First-principles data

With PBE0@PBE, we obtain for ferroelectric LiNbO3 (space group R3c) (-2% axial strain in the [11-20] direction) a calculated E_gap of 6.10 eV. Experimentally, unstrained LiNbO3 (R3c) has an optical gap of 3.8 eV (single crystal, onset of fundamental absorption, approximate).
Calculations on hexagonal MgMn6Ga3As3 (magnesium manganese gallium arsenide) (space group P-6m2) (+2.4% biaxial (0001) strain at constant perpendicular cell length) with PBE yield a calculated E_gap of 0.00 eV.
Calculations on cubic perovskite PbSnO3 (space group Pm-3m) with HSE06 yield a calculated E_gap of 3.09 eV. As measured, PbSnO3 (Fd-3m) has a band gap of 2.8 eV (powder, UV-vis diffuse reflectance).
Calculations on AlIn3Sb4 (space group P-43m) with r2SCAN yield a calculated E_gap of 0.52 eV.
Calculations on rhombohedral CuGaTe2 (copper gallium telluride) (space group R-3m) with PBEsol yield a calculated E_gap of 0.00 eV. When CuGaTe2 (phase not stated) is measured, the band gap is 1.23 eV (298 K, direct).
Calculations on ilmenite-type MnSnO3 with HSE06 yield a calculated E_gap of 2.36 eV.
Calculations on 1T-HfSe2 (space group P-3m1) (strained +1.5% in shear between [11-20] and [0001]) with optB88-vdW yield a calculated E_gap of 0.58 eV. Experimentally, unstrained HfSe2 (P-3m1) has a band gap of 1.13 eV.
Calculations on ScFe6Ge6 (space group P6/mmm) (spins ferromagnetic) with PBE yield a calculated E_gap of 0.00 eV.